{"compound": "Mo6PtAg", "space_group": "Pm-3", "method": "hybrid DFT (HSE06)", "E_f [eV/atom]": 0.22}
{"compound": "Hf2N2Se", "space_group": "P6_3/mmc", "system": "+0.75% (0001) biaxial strain", "method": "DFT (r2SCAN)", "calculated electronic band gap [eV]": 0.95}
{"compound": "MgCN2", "space_group": "P6_3/mmc", "system": "[1-100], [11-20] shear strain component = +2.25%", "method": "hybrid DFT (HSE06)", "calculated lowest direct bandgap [eV]": 5.289}
{"compound": "monoclinic Bi2O3", "lab value": "band gap 2.8 eV (approximate)", "method": "r2SCAN-L", "calculated electronic band gap [eV]": 2.42}
{"compound": "InGaSTe", "space_group": "Pm", "method": "DFT (LDA)", "me* [m0]": 0.22}
{"compound": "Cu2GeS2Se", "space_group": "Imm2", "method": "PET-MAD-S 1.6 (machine-learned potential)", "volume [Å3/atom]": 19.4}
{"compound": "rutile SnO2", "space_group": "P4_2/mnm", "system": "+1.5% (100) biaxial strain, out-of-plane dimension fixed", "method": "rigid-ion Morse (force field)", "min. optical phonon freq. at Γ (imag. as negative) [cm⁻¹]": 167.4}
{"compound": "Ti2TaBi", "space_group": "P4/mmm", "method": "hybrid DFT (HSE06)", "compression modulus [GPa]": 139}
{"compound": "Mg2LaGdSc4Pt4", "space_group": "C2/m", "method": "DFT (PBEsol)", "E_f [eV/atom]": -0.86}
{"compound": "Mg4GaSn", "space_group": "P4/mmm", "method": "hybrid DFT (HSE06)", "remark": "doubtful: it includes the strain energy of another functional's geometry", "E_f [eV/atom]": -0.15}
{"compound": "Lu4S", "space_group": "R-3m", "method": "DFT (PBEsol)", "E_f [eV/atom]": -0.74}
{"compound": "Zr2InN MAX phase", "system": "+1.5% (0001) biaxial strain", "method": "DFT (LDA)", "DOS near EF (about ±0.2 eV) [states/eV per atom]": 0.423, "total energy per atom referenced to zero strain [meV atom⁻¹]": 5.897, "average in-plane stress (tensile positive) [GPa]": 3.496}
{"compound": "Hf2SnSe5Te", "space_group": "Cm", "method": "r2SCAN+rVV10+SOC", "DOS near EF (about ±0.4 eV) [states/eV per atom]": 0.151}
{"compound": "AuGaSTe", "space_group": "I2_12_12_1", "method": "hybrid DFT (HSE06)", "E_f [eV/atom]": -0.33}
{"compound": "Mg2Hf2Pd", "space_group": "I4/mmm", "method": "PET-OMAD-S (machine-learned potential)", "E_f [eV/atom]": -0.18}
{"compound": "Y2VAsO8", "space_group": "I-4m2", "method": "DFT (r2SCAN)", "lattice thermal conductivity (κxx + κyy + κzz)/3 at 300 K [W/m·K]": 9.596, "in-plane (⊥ c) lattice thermal conductivity at 300 K [W/m·K]": 8.392, "lattice thermal conductivity in the c direction at 300 K [W/m·K]": 12.00, "average κL at 300 K (isotopically pure) [W/m·K]": 9.606}
{"compound": "Ti3CN2", "space_group": "I4/mmm", "method": "DFT (r2SCAN)", "compression modulus [GPa]": 284}
{"compound": "In2NP", "space_group": "R3m", "method": "r2SCAN-L", "DOS near EF (about ±0.2 eV) [states/eV per atom]": 0.082}
{"compound": "LiScSe2", "space_group": "P-3m1", "method": "r2SCAN0", "calculated lowest direct bandgap [eV]": 3.969}
{"compound": "Zr3Ti3Sn2P", "space_group": "P-62m", "method": "r2SCAN+SOC", "calculated electronic band gap [eV]": 0.00}
{"compound": "AgInS2O8", "space_group": "C2/m", "method": "DFT (PBEsol)", "me* [m0]": 0.50}
{"compound": "CsKLi2ZrSe4", "space_group": "P2", "method": "TASK", "orientationally averaged effective hole mass (harmonic average) [m0]": 1.182}
{"compound": "ScPt2Pb", "space_group": "Fm-3m", "method": "DFT (PBEsol)", "min. optical phonon freq. at Γ (imag. as negative) [cm⁻¹]": 50.81}
{"compound": "ZnCdSi2P3As", "space_group": "P1", "method": "hybrid DFT (HSE06)", "calculated electronic band gap [eV]": 2.03}
{"compound": "CaCo3SnGe", "space_group": "P-6m2", "method": "DFT (LDA)", "DOS near EF (about ±0.2 eV) [states/eV per atom]": 0.979}
{"compound": "wurtzite CdSe", "system": "+1% (10-10) biaxial strain", "method": "PBEsol+D3(BJ)", "total energy per atom referenced to zero strain [meV atom⁻¹]": 1.125, "average in-plane stress (tensile positive) [GPa]": 0.680}
{"compound": "TiV2", "space_group": "I4/mmm", "method": "DFT (PBEsol)", "compression modulus [GPa]": 158}
{"compound": "In3GaBNP4", "space_group": "Cm", "method": "PET-OMAD-S (machine-learned potential)", "E_f [eV/atom]": -0.11}
{"compound": "Li2ZnBr4", "space_group": "I-4", "lab value": "Li2ZnBr4 (Pnma): volume 24.79 Å³/atom (diffraction)", "method": "optB88-vdW", "volume [Å3/atom]": 26.7}
{"compound": "MgBe2SeS2", "space_group": "Cc", "system": "ε_[001] = -1.2%, uniaxial", "method": "r2SCAN+D4", "volume [Å3/atom]": 17.6}
{"compound": "Hf2Cr3Mn", "space_group": "R-3m", "method": "r2SCAN+rVV10", "remark": "doubtful: the reference from which the result counts may be unsound", "E_f [eV/atom]": 0.04}
{"compound": "YHfAg", "space_group": "P2_1/m", "method": "DFT (r2SCAN)", "volume [Å3/atom]": 23.3}